First-principles data

As measured, Al2O3 (corundum, R-3c) has a highest zone-centre phonon of 751 cm⁻¹ (ceramic, Raman backscattering). When rhombohedral Al2O3 (space group R-3) is calculated with DFT-r2SCAN (remark: without LO-TO splitting), the highest Γ-point phonon frequency is 751 cm⁻¹.
We ran PET-OMat-S (machine-learned potential) on rhombohedral AlInS3 (space group R3c) (remark: without LO-TO splitting) and found that its highest Γ-point phonon frequency is 348 cm⁻¹.
We ran MACE-MPA-0 (machine-learned potential) on monoclinic Al6Ag (space group C2/m) (remark: without LO-TO splitting) and found that its highest Γ-point phonon frequency is 261 cm⁻¹.
When orthorhombic W3Nb (space group Immm) is calculated with HISS (remark: without LO-TO splitting), the highest Γ-point phonon frequency is 279 cm⁻¹.
When orthorhombic Al4YCd (space group Immm) is calculated with SevenNet-l3i5 (machine-learned potential) (remark: without LO-TO splitting), the highest Γ-point phonon frequency is 313 cm⁻¹.
When trigonal ordered TiS1.25Te0.75 (space group P3m1) (under uniaxial strain of +2.4% in the [11-20] direction, other dimensions fixed) is calculated with r²SCAN+D3(BJ) (remark: without LO-TO splitting), the highest Γ-point phonon frequency is 360 cm⁻¹.
When orthorhombic Ta2CSi (space group Pmn2_1) is calculated with DFT-PBEsol (remark: without LO-TO splitting), the highest Γ-point phonon frequency is 750 cm⁻¹.
When tetragonal RhTa (space group P4/nmm) is calculated with PET-OMAD-S (machine-learned potential) (remark: without LO-TO splitting), the highest Γ-point phonon frequency is 199 cm⁻¹.
We ran PET-OMat-S (machine-learned potential) on tetragonal La5Te (space group P4/mmm) (remark: without LO-TO splitting) and found that its highest Γ-point phonon frequency is 119 cm⁻¹.
We ran PET-OMAD-S (machine-learned potential) on CaCdO2 (space group R-3m) (remark: without LO-TO splitting) and found that its highest Γ-point phonon frequency is 442 cm⁻¹.
We ran PET-OMAD-S (machine-learned potential) on cubic AlGaYLa (space group F-43m) (remark: without LO-TO splitting) and found that its highest Γ-point phonon frequency is 226 cm⁻¹.
We ran DFT-PBEsol on monoclinic Li2KCs3P2 (space group Pm) (shear strain of +2.25% between the [001] and [010] directions) (remark: without LO-TO splitting) and found that its highest Γ-point phonon frequency is 507 cm⁻¹.
When Ta2NbIn (space group P4/mmm) is calculated with DFT-PBEsol (remark: without LO-TO splitting), the highest Γ-point phonon frequency is 232 cm⁻¹.
When orthorhombic YLaGe2 (space group Amm2) is calculated with DFT-PBEsol (remark: without LO-TO splitting), the highest Γ-point phonon frequency is 191 cm⁻¹.
When monoclinic Ga3Tl2P3S3 (space group Pm) is calculated with DFT-HSE06 (remark: without LO-TO splitting), the highest Γ-point phonon frequency is 399 cm⁻¹.
We ran DFT-PBEsol on tetragonal Mg2RbKAs2 (space group P4mm) (remark: without LO-TO splitting) and found that its highest Γ-point phonon frequency is 292 cm⁻¹.